{"compound": "NbHf₃VC₅", "system": "(010)-oriented film, slab thickness of about 9 Å, indexed in the ordered cell, Nb atoms nearest the surface replaced with Ti", "method": "GGA-PBEsol", "average distance from each atom to its closest neighbor [Å]": 2.169, "thickness between the outermost atoms [Å]": 6.874, "first-neighbor distance from a substitutional site to the film's host atoms [Å]": 2.101}
{"compound": "α-SnS", "space_group": "Pnma", "system": "Ni substituting for Sn, 1 in 16", "method": "TPSSh", "computed energy gap between occupied and unoccupied states [eV]": 0.801, "total spin moment per cell [Bohr magnetons]": 2, "maximum site-projected spin moment [Bohr magnetons]": 1.337}
{"compound": "monoclinic ScSbSeTe₂", "space_group": "#12", "system": "2D form, 2-layer", "method": "MS1", "electron affinity [eV]": 4.16}
{"compound": "Ca2GaAl", "space_group": "Cmcm", "system": "Zn substituting for Al, 1 in 8", "method": "GGA-PBEsol", "ΔE_sub [eV]": 0.12}
{"compound": "rhombohedral silver monochloride (AgCl)", "space_group": "#160", "method": "HSE12", "computed electronic band gap [eV]": 3.08, "experiment": "AgCl (Fm-3m): band gap 3.25 eV"}
{"compound": "zeta′-SnAu₅", "method": "mBEEF", "density of electronic states g(E) within roughly 0.4 eV on either side of the Fermi level [states/eV per atom]": 0.274}
{"compound": "tetragonal Al₈CoHf₂", "space_group": "#123", "system": "neutral Vac_Al (site 3 of 3), supercell size: 33 atoms, reference: pure elements", "method": "r²SCAN", "energy of formation [eV]": 1.99}
{"compound": "hexagonal In₃Rh₂Sc₃", "space_group": "#189", "system": "Al_In, substitution level 1/9", "method": "HSE", "remark": "doubtful: it includes the strain energy of another functional's geometry", "ΔE_sub [eV]": 0.07}